{"formula": "In5Ga2PAs6", "sg": "R3m", "case": "+0.75% biaxial strain in the (0001) plane", "xc": "SevenNet-0 (machine-learned potential)", "atomic volume [Å³/atom]": 27.7}
{"formula": "hexagonal InNiO3", "sg": "P63/mmc, #194", "xc": "r2SCAN", "remark": "doubtful: it includes the strain energy of another functional's geometry", "E_f [eV per atom]": -1.37}
{"formula": "Nb5N6", "sg": "P63/mcm", "xc": "PBE", "atomic volume [Å³/atom]": 11.2, "lab value": "volume = 11.02 Å³/atom (diffraction)"}
{"formula": "high tridymite (SiO2)", "case": "+1.5% shear, axes [1-100] and [11-20]", "xc": "PBEsol", "average electron effective mass [m0]": 0.59, "lab value": "SiO2 (amorphous): electron mass = 0.5 m_e (film, tunnelling effective mass, thermally grown thin oxide, Fowler-Nordheim tunnelling)"}
{"formula": "cubic PbScO3", "sg": "Pm-3m, #221", "xc": "PBE", "remark": "doubtful", "D(E) averaged from about 0.4 eV below to about 0.4 eV above E_F [states/eV per atom]": 0.802}
{"formula": "rhombohedral KBiO2", "sg": "R-3m, #166", "xc": "PBE", "average electron effective mass [m0]": 0.35}
{"formula": "perovskite KNiF3", "xc": "PBEsol", "remark": "not the ground state", "magnetic moment [μB/atom]": 0.40}
{"formula": "tetragonal ScMn2AlC", "sg": "P4/mmm, #123", "case": "spin polarization neglected", "xc": "LDA", "remark": "doubtful: it includes the strain energy of another functional's geometry", "ΔE vs. FM start [meV per Mn atom]": 22.37}
{"formula": "tetragonal ordered Sc0.6In0.4N", "sg": "I4/mmm, #139", "case": "uniaxial strain ε = +2.25% along [001]", "xc": "r2SCAN", "computed minimum direct band gap [eV]": 0.995}
{"formula": "rhombohedral ScLuO3", "sg": "R32, #155", "xc": "r2SCAN", "a [angstrom]": 5.507, "lattice parameter c [angstrom]": 14.55, "ρ [g/cc]": 6.985, "⟨d_NN⟩ [angstrom]": 2.133}
{"formula": "cubic spinel ZnAl2S4", "xc": "revPBE+D3(BJ)", "bulk modulus [GPa]": 95}
{"formula": "tetragonal Zr2FeB2", "sg": "P4/mbm, #127", "xc": "WC", "magnetic moment [μB/atom]": 0.05}
{"formula": "Mg8S7Se", "sg": "P3m1", "case": "-1% uniaxial strain along [0001]", "xc": "r2SCAN", "computed VBM–CBM gap [eV]": 3.52}
{"formula": "InGaAl2P4", "sg": "Pmm2", "xc": "PET-OMAD-S (machine-learned potential)", "atomic volume [Å³/atom]": 21.5}
{"formula": "2H delafossite CuAlO2", "case": "-3.6% equibiaxial strain in (0001)", "xc": "PET-OMat-S (machine-learned potential)", "lowest Γ-point phonon frequency excluding acoustic modes (imaginary reported as negative) [cm-1]": 75.62}
{"formula": "cubic ordered Hf0.75Ti0.25O2", "sg": "Pm-3m, #221", "xc": "r2SCAN", "E_f [eV per atom]": -3.63}
{"formula": "tetragonal AgAl4", "sg": "I4/mmm, #139", "xc": "PBE+D4", "atomic volume [Å³/atom]": 16.0}
{"formula": "A15 Zr3Au", "xc": "LDA", "E_f [eV per atom]": -0.41}
{"formula": "tetragonal In2O2Te", "sg": "I4/mmm, #139", "xc": "MACE-MPA-0 (machine-learned potential)", "lowest Γ-point phonon frequency excluding acoustic modes (imaginary reported as negative) [cm-1]": -50.93}
{"formula": "CdZnF4", "sg": "Cmmm", "case": "-2% uniaxial strain along [100]", "xc": "HSE06@PBE", "computed VBM–CBM gap [eV]": 5.29}
{"formula": "tetragonal FeCoNi", "sg": "I4mm, #107", "xc": "EAM (force field)", "elastic modulus C44 [GPa]": 109.5, "ν_H": 0.338, "isotropic aggregate V_P [km s⁻¹]": 5.186, "transverse sound velocity v_t of the polycrystalline aggregate [km s⁻¹]": 2.566, "Debye temperature from elastic constants [K]": 383.3, "lab value": "FeCoNi (alloy, Fm-3m): Poisson's ratio = 0.34 (isotropic average from single-crystal sound velocities)"}
{"formula": "monoclinic ordered Hf1.5Ti1.5N2O3", "sg": "Cm, #8", "xc": "PBE", "computed minimum direct band gap [eV]": 2.067}
{"formula": "cubic perovskite CaSnO3", "sg": "Pm-3m, #221", "xc": "revTPSS", "remark": "doubtful", "hole effective mass (harmonic mean over directions) [m0]": 1.011}
{"formula": "trigonal ordered Si1.5Ge0.5C", "sg": "P3m1, #156", "case": "external pressure of 4 GPa", "xc": "PBEsol", "D(E) averaged from about 0.2 eV below to about 0.2 eV above E_F [states/eV per atom]": 0.250}